Calculated properties

Experiment gives BN (zincblende, F-43m) at ambient pressure a band gap of 6.4 eV (300 K, indirect). We ran PBE0@PBE on c-boron nitride (at 4.5 GPa) and found that its calculated energy gap is 6.51 eV.
We ran r2SCAN on InNbO4 (P2/c) and found that its average distance from the In site to its 6 nearest neighbors is 2.172 Å.
As measured, GaAlO3 (alloy, R-3c) has a band gap of 6.45 eV (film, XPS energy-loss onset). We ran rSCAN on GaAlO3 (R3c) and found that its calculated minimum direct band gap is 4.811 eV.
When ordered AlSe$_{0.75}$S$_{0.25}$ (P3m1, no. 156) is calculated with r²SCAN+rVV10 (remark: without LO-TO splitting), the highest Γ-point phonon frequency is 474 cm⁻¹.
When ordered Hf$_{0.2}$Zr$_{0.4}$Ti$_{0.4}$N (R3m, no. 160) (+1.5% biaxial strain in the (0001) plane) is calculated with PBE, the density of states within about 0.2 eV of the Fermi energy is 0.386 states/eV per atom.
When ordered CdS$_{0.5}$Te$_{0.5}$ (R3m, no. 160) is calculated with r2SCAN, the calculated minimum direct band gap is 0.453 eV.
We ran PBE on ordered Cd$_{0.75}$Zn$_{0.25}$Se$_{0.5}$Te$_{0.5}$ (P3m1, no. 156) and found that its lattice parameter a is 4.447 Å, its cell length c is 14.64 Å, its calculated density is 5.403 g cm⁻³, its average nearest-neighbor distance ⟨d$_{NN}$⟩ is 2.677 Å, its minimum first-shell coordination distance d$_{min}$ of Zn is 2.481 Å and its distance from zinc to the furthest atom in its first coordination sphere is 2.652 Å.
When SnIn$_{6}$Au$_{2}$ (P$\bar{3}$m1, no. 164) (+1.2% biaxial strain in the (0001) plane) is calculated with r2SCAN, the perpendicular strain ε$_{⊥}$ along the (0001) normal is -0.778 %.